Computed values

| formula | space group | case | measured | theory | result |
|---|---|---|---|---|---|
| trigonal PbZn5S6 | P3m1 | - | - | GGA-PBEsol | formation energy per atom -0.7 eV per atom |
| tetragonal Sr2ZrSnO6 | I4/m | - | - | GGA-PBE | electron effective mass 0.50 m₀ |
| trigonal Ru4Ir | P-3m1 | -1.5% strain applied along the [0001] axis | - | r2SCAN+rVV10 | density of states within about 0.2 eV of the Fermi energy 0.754 states/eV per atom; strain energy per atom 6.352 meV atom⁻¹; tension-positive uniaxial stress -9.889 GPa |
| Al | Fm-3m | - | shear modulus 26 GPa (bulk), Young's modulus 69 GPa (bulk), C11 106.75 GPa (single crystal, 298 K), C12 61 GPa (face-centred cubic, literature experiment) | PBE+D3 | density of states within about 0.2 eV of the Fermi energy 0.387 states/eV per atom; Fermi-surface average of v_F 14.93 10⁵ m/s; isotropic shear modulus μ (Hill approximation) 36.34 GPa; modulus of elasticity (Hill average) 95.27 GPa; elastic constant C11 125.0 GPa; elastic constant C12 63.38 GPa |
| chalcopyrite ZnGeAs2 | I-42d | - | - | LDA | lowest optical phonon frequency at Γ (imaginary shown as negative) 68.15 1/cm |
| tetragonal Sr2HfNbO6 | P4/mmm | - | - | MACE-MPA-0 (machine-learned potential) | isotropic shear modulus μ (Hill approximation) 82.76 GPa; modulus of elasticity (Hill average) 212.2 GPa |
| trigonal Ga2AlP3 | P3m1 | shear strain of +1.2% between the [11-20] and [1-100] directions | - | HSE06@PBE | calculated direct gap E_g,dir 2.556 eV |
| trigonal GeSi3C3Sn | P3m1 | +1.6% uniaxial deformation along [11-20], cell otherwise fixed | - | GGA-PBE | density of states within about 0.2 eV of the Fermi energy 0.122 states/eV per atom; strain energy per atom 2.500 meV atom⁻¹; tension-positive uniaxial stress 3.637 GPa |
| cubic HgSO4 | F-43m | - | - | GGA-PBE | electron effective mass 0.44 m₀ |
| tetragonal NiFe | P4mm | initial structure: P4mm | NiFe (alloy, Fm-3m): ordered moment 2.6 μB (for Fe, neutron diffuse scattering) | GGA-PBEsol | density of states within about 0.2 eV of the Fermi energy 0.785 states/eV per atom; near-E_F spin polarization -46.31 %; maximum spin magnetic moment on a single atom 2.674 Bohr magnetons |
| chalcopyrite BeSiN2 | - | +0.8% strain applied along the [001] axis | - | HSE06@PBE | calculated band-gap energy 4.9 eV |
| rutile TiO2 | P42/mnm | +1.5% biaxial strain in the (001) plane, other dimensions held | unstrained TiO2 (rutile, P42/mnm): band gap 3.0 eV (direct) | GGA-PBEsol | calculated band-gap energy 1.9 eV |
| monoclinic In2Ga2SiO8 | C2/m | - | - | SevenNet-0 (machine-learned potential) | bulk modulus 153 GPa |
| orthorhombic ordered Zr0.25Ti0.75Si | Pmm2 | - | - | GGA-PBE | formation energy per atom -0.5 eV per atom |
| MgB2 | P6/mmm | on the lattice of HoB2 | unstrained MgB2 (phase not stated): band gap 0 eV (a metal, no gap) | r²SCAN | calculated band-gap energy 0.0 eV |
| tetragonal ordered Ge0.25Si0.75 | P-4m2 | - | - | GW (G0W0@PBEsol) | calculated band-gap energy 0.8 eV |
| kesterite-type Cu2ZnSnS4 | - | -1.6% biaxial strain parallel to (001) | unstrained Cu2ZnSnS4 (I-4): a = 5.425, c = 10.867 Å (powder X-ray diffraction); unstrained Cu2ZnSnS4 (kesterite, I-4): density 4.6 g/cm³ (X-ray density from cell and atomic weights, approximate) | GGA-PBEsol | a-axis lattice constant 5.296 Å; unit cell dimension c 10.99 Å; density 4.735 g/cm^3; avg. NN distance r_NN 2.297 Å; shortest center-to-vertex distance in the Cu coordination polyhedron 2.270 Å; first-shell Cu bond distance (max.) 2.272 Å |
| rhombohedral TaNbMo3 | R3m | +3.6% strain applied along the [1-100] axis | - | GGA-PBE | a-axis lattice constant 4.650 Å; unit cell dimension c 13.82 Å; density 11.07 g/cm^3; avg. NN distance r_NN 2.729 Å; shortest center-to-vertex distance in the Ta coordination polyhedron 2.766 Å; first-shell Ta bond distance (max.) 3.247 Å |
| orthorhombic ordered GeS0.5Se0.5 | Pmc21 | +1.5% biaxial strain parallel to (001) | unstrained GeS0.5Se0.5 (alloy, Pnma): smallest direct gap 1.38 eV (polarised absorption and photoreflectance) | PBE0@PBE | calculated direct gap E_g,dir 2.449 eV |
| Y4Ga3AlN8 | P-4 | - | - | PET-MAD-S 1.6 (machine-learned potential) | lowest optical phonon frequency at Γ (imaginary shown as negative) 122.4 1/cm |
| MoVS4 | P-6m2 | - | - | GGA-PBEsol | magnetic moment 0.1 Bohr magnetons per atom |
| Hf3ZrO8 | P1 | - | - | GGA-PBEsol | a-axis lattice constant 5.012 Å; unit cell dimension b 5.034 Å; unit cell dimension c 5.218 Å; density 9.519 g/cm^3; avg. NN distance r_NN 2.057 Å; shortest center-to-vertex distance in the Hf coordination polyhedron 2.024 Å |
| rhombohedral Ga2NAs | R3m | - | - | GGA-PBE | density of states within about 0.2 eV of the Fermi energy 0.133 states/eV per atom; Fermi-surface average of v_F 3.884 10⁵ m/s |
| rhombohedral ordered Ga0.8In0.2As0.4Sb0.6 | R3m | - | - | GGA-PBE | average volume per atom 29 A^3/atom |